1. Sr3BN3 (#123), same cell size and shape as Ca3BN3: r²SCAN+SOC computed min. direct gap 0.757 eV
2. BiGaSeO6 (P312): optB86b-vdW computed min. direct gap 1.504 eV
3. Sr3Sc2O6 (#139), same cell size and shape as Sr3Al2O6: DD-r²SCANH computed min. direct gap 5.068 eV
4. ordered Sc0.25Ga0.25Al0.5N (#111), ε_biax = +1.5% in the (001) plane, all other strains zero: DD-PBE0 computed min. direct gap 4.504 eV
5. tetragonal lead(II) titanate (#99), (110) biaxial strain, ε = +4.5%: DFT-HSE06 computed min. direct gap 4.008 eV, energy relative to the unstrained structure 25.58 meV per atom, direction-averaged in-plane stress σip (positive for tension) 6.752 GPa
6. ZrHgS2 (#166): WC computed min. direct gap 0.373 eV
7. BaSrBi2S5 (Cm), +3.6% shear strain between [100] and [010]: DFT-HSE06 computed min. direct gap 2.068 eV
8. beta-trisilicon tetranitride, +1.12% shear deformation between [0001] and [11-20]: r²SCAN+D4 computed min. direct gap 5.221 eV [experimental value: unstrained Si3N4 (Fd-3m): band gap = 5.05 eV]